DFT results

rhombohedral Ga2AsSb (space group R3m, no. 160), point defect V_Sb^0 (site 1 of 2), 32-atom cell / GGA-PBEsol / D(E) averaged from about 0.4 eV below to about 0.4 eV above EF: 0.140 states/eV per atom
β-tin-type indium monoantimonide (space group I-4m2, no. 119) / GGA-PBEsol / atomic volume: 26.7 Å³ per atom; vs experiment: InSb (F-43m): volume = 34.12 Å³/atom (diffraction)
monoclinic CoV2Se4 (space group C2/m, no. 12), (010) surface, 8.3 Å film / LDA (remark: doubtful: a missing or small moment may come from starting with too little spin, or none) / D(E) averaged from about 0.2 eV below to about 0.2 eV above EF: 0.891 states/eV per atom
trigonal Al3PAs2 (space group P3m1, no. 156), point defect Li_i^0, 24-atom cell, from the pure elements / r2SCAN+D3(BJ) (remark: doubtful: it includes the strain energy of another functional's geometry) / formation enthalpy: 0.49 eV
MoGe2, (001) film, about 12 Å thick / GGA-PBE / D(E) averaged from about 0.2 eV below to about 0.2 eV above EF: 0.650 states/eV per atom
KMg3ZnAsO3 (space group Amm2) / WC / ΔHf: -1.57 eV per atom
orthorhombic Sn2GeSiO8 (space group Cmm2, no. 35), point defect V_Sn^0 (site 1 of 2), 24-atom cell / PBE+D3(BJ) / total spin magnetic moment of the cell: 3.984 Bohr magnetons / maximum local spin moment: 0.577 Bohr magnetons
monoclinic WMoSi4 (space group P21/m, no. 11) / PET-OMat-S (machine-learned potential) / bulk modulus: 209 GPa